Computed values

We ran r²SCAN+U+rVV10 on BaIMnO₂ in Cmcm, #63 and found that its effective electron mass in the c direction is 1.0 m_e and its m_e* along a is 7.8 m_e.

We ran DFT-r2SCAN on Ba₃GeO₅ in I4/mcm, #140 and found that its m_n* parallel to the (001) plane is 0.50 m_e and its effective electron mass in the c direction is 0.42 m_e.

When Si in P2221 is calculated with DFT-r2SCAN, the effective electron mass in the c direction is 0.23 m_e, the electron effective mass along b is 0.29 m_e and the m_e* along a is 0.76 m_e. As measured, Si (Fd-3m) has an electron mass of 0.191 mₑ (the transverse mass). As measured, Si (phase not stated) has an electron mass of 0.19 m_e (lowest value of the anisotropic mass).

When BaF₆Os in R3̄, #148 is calculated with DFT-r2SCAN, the effective electron mass in the c direction is 22 m_e.

When C₄H₁₂N₂NiO₆S₂ in P2₁/c, #14 is calculated with r²SCAN+rVV10, the m_e* along a is 11 m_e.

We ran r²SCAN+rVV10 on Br₄HgPb in C2/m, #12 and found that its electron effective mass along b is 0.40 m_e, its electron effective mass at 9° from the normal to the ab plane is 0.51 m_e and its effective mass of electrons at an angle of 9° to the crystallographic a axis is 0.98 m_e.

When O₈Sn₃Sr₂ in C2/m, #12 is calculated with DFT-r2SCAN, the electron effective mass along b is 0.32 m_e, the electron effective mass at 4° from the c axis is 0.37 m_e and the electron mass in a direction 4° away from the perpendicular to the b–c plane is 0.45 m_e.

We ran r²SCAN+rVV10 on Ba2Ca2P2O in I4/mmm and found that its m_n* parallel to the (001) plane is 0.20 m_e and its effective electron mass in the c direction is 1.3 m_e.

When AmNaNb₄O₁₂ in I4/mmm, #139 is calculated with DFT-r2SCAN, the m_n* parallel to the (001) plane is 8.4 m_e.

We ran r²SCAN+rVV10 on AuCs₃Se₂ in R3̄c, #167 and found that its m_n* parallel to the (001) plane is 0.66 m_e and its effective electron mass in the c direction is 0.27 m_e.

We ran r²SCAN+rVV10 on Cl₆KLiPt in P312, #149 and found that its m_n* parallel to the (001) plane is 7.5 m_e and its effective electron mass in the c direction is 4.4 m_e.

When YTiIrO6 in C2/c is calculated with DFT-r2SCAN, the electron effective mass along b is 4.5 m_e and the m_e* along a is 5.1 m_e.